Calculated properties

C2SiTi (P-4m2, no. 115) by LDA → V/N 11.4 A^3/atom
GeO8SiSn2 (Cmm2, no. 35) by LDA → average electron effective mass 0.25 m₀
Nb2TiCrN4 (niobium titanium chromium nitride) (P2/m, no. 10), on the lattice of Hf2TiCrN4 by HSEsol → maximum local spin moment 2.422 Bohr magnetons
Sr2ZrTiO6 (strontium zirconium titanium oxide) (P4/mmm, no. 123) by PBE → E_f -3.18 eV atom⁻¹
Ru5Ir intermetallic (R32, no. 155) by PBEsol → E_f -0.04 eV atom⁻¹
WMoS4 (tungsten molybdenum sulfide) (P-6m2, no. 187), at 4.5 GPa by rev-vdW-DF2 → V/N 16.7 A^3/atom
SSeW (P3m1, no. 156), +0.75% uniaxial strain along [11-20] by PBE+D3(BJ) → calculated energy band gap 0.73 eV [measured: SSeW (P3m1): optical gap 1.9 eV (film, 1 layer, 0 K, photoluminescence)]
NbGe2Sb (R3m) by PBEsol → E_f 0.06 eV atom⁻¹
Zr3TiO8 (zirconium titanium oxide) (P4/mmm, no. 123) by PBEsol (remark: doubtful) → average electron effective mass 1.43 m₀
Ir4GeSi3 (R3) by PBE → theoretical density 13.82 g/cm^3, nearest-neighbor distance averaged over all atoms 2.495 Å, lattice parameter a 6.778 Å, c lattice constant 8.389 Å, mean Ir-site bond distance (CN = 13) 2.771 Å
Br2Li4Se2Sr (P4/mmm, no. 123), +1.5% uniaxial strain along [110] by PW91 → average electron effective mass 0.43 m₀
CaCl2H2Rb2 (P4/mmm, no. 123) by SevenNet-l3i5+D3(BJ) (machine-learned potential) → V/N 28.8 A^3/atom
Nd2ZnTiO6 (neodymium zinc titanium oxide) (P4/mmm, no. 123), at 15 GPa by HSE06 → magnetic moment 0.60 Bohr magnetons per atom
C3Hf8N3 (C2/m, no. 12), -2% biaxial strain in the (001) plane by r²SCAN → lattice parameter a 10.05 Å, unit-cell parameter b 4.468 Å, c lattice constant 9.204 Å, theoretical density 13.41 g/cm^3, nearest-neighbor distance averaged over all atoms 2.214 Å, minimum first-shell coordination distance d_min of Hf 2.168 Å
SnGeS2 (P4mm) by rev-vdW-DF2 (remark: doubtful: the gap is so narrow that the bands may be inverted) → average electron effective mass 0.30 m₀
hcp lanthanum by PBEsol+SOC → density of states within about 0.2 eV of the Fermi energy 1.967 states/eV per atom, mean carrier speed at the Fermi energy 3.309 10⁵ m/s
IrCu2Al3 intermetallic (Fmm2, no. 42) by PBEsol → V/N 13.6 A^3/atom
LaAsAl2O6 (R32) by PBE → average electron effective mass 0.35 m₀
SSc6Se4Te4, nanosheet by PET-OMat-S+D3(BJ) (machine-learned potential) → E_f -1.41 eV atom⁻¹
CsCu2I3 (cesium copper iodide) (Cmcm, no. 63) by revTPSS → reciprocal of the direction-averaged inverse hole effective mass 1.272 m₀
AuCuZn2 intermetallic (Fm-3m, no. 225), on the lattice of AuAgZn2 by r²SCAN → density of states within about 0.2 eV of the Fermi energy 0.244 states/eV per atom, mean carrier speed at the Fermi energy 14.00 10⁵ m/s, elastic stiffness coefficient c11 79.25 GPa, elastic stiffness coefficient c12 81.70 GPa, elastic stiffness coefficient c44 42.56 GPa
Li2AgSn intermetallic (Fm-3m, no. 225) by r²SCAN → density of states within about 0.2 eV of the Fermi energy 0.279 states/eV per atom, mean carrier speed at the Fermi energy 10.94 10⁵ m/s
CaCd2As2 (calcium cadmium arsenide) (P-3m1, no. 164), on the lattice of CaCd2P2 by PBEsol → bulk modulus K 80 GPa
cubic lead zirconate by LAK (remark: doubtful) → reciprocal of the direction-averaged inverse hole effective mass 1.605 m₀
sodium tungstate (Na2WO4) (Cmcm, no. 63) by r²SCAN → V/N 15.0 A^3/atom [measured: Na2WO4 (Fd-3m): volume 13.59 Å³/atom (298 K, diffraction)]
TaWN2 (Pmm2), -1.5% biaxial strain in the (001) plane by PBE → density of states within about 0.4 eV of the Fermi energy 0.395 states/eV per atom, total energy per atom referenced to zero strain 12.07 meV per atom, average in-plane stress (tensile positive) -12.26 GPa
Mo4GaCP2 (P-3m1) by PBE → V/N 14.2 A^3/atom
zincblende zinc selenide, +2% uniaxial strain along [111], other dimensions held by PBEsol (remark: without LO-TO splitting) → highest phonon wavenumber at q = 0 (without LO–TO splitting) 204 cm⁻¹ [measured: unstrained ZnSe (zinc blende, F-43m): highest zone-centre phonon 205 cm⁻¹ (powder, 300 K, Raman scattering)]
GaAlP2 (gallium aluminum phosphide) (Pmn21, no. 31) by PBEsol → Voigt–Reuss–Hill shear modulus 47.86 GPa, E_Hill 121.0 GPa, Poisson's ratio (Hill) 0.264, empirical-model Hv 7.227 GPa, longitudinal wave velocity of the polycrystalline aggregate 6.785 km/s
L10 FeNi, +1.5% biaxial strain in the (001) plane, other dimensions held by PBEsol → magnetic moment 1.64 Bohr magnetons per atom [measured: unstrained Fe0.5Ni0.5 (alloy, Fm-3m): saturation moment per atom 1.56 μB (single crystal, 300 K, disordered, volume magnetization)]
Ba2CrMnO6 (barium chromium manganese oxide) (Fm-3m, no. 225) by PBE+U → V/N 12.6 A^3/atom
Li3Al2Bi2 intermetallic (C2/m, no. 12) by SevenNet-0 (machine-learned potential) → V/N 23.5 A^3/atom